Experiment gives CsClO4 (F-43m) a volume of 21.01 Å³/atom (diffraction). Within HSE06, rhombohedral CsClO4 in R3m, #160 is found to have a volume of 20.2 Å³/atom.
Within GGA-PBE, orthorhombic U2Ir2SnGe3 in Immm, #71 is found to have a volume of 20.1 Å³/atom.